Calculated properties

compound	theory	r2SCAN+U volume at 300 K including vibrational effects [Å3/atom]	experimental value
alpha-manganese monoselenide	r2SCAN+U, at 300 K with vibrations	20.83	volume 20.66 Å³/atom (diffraction)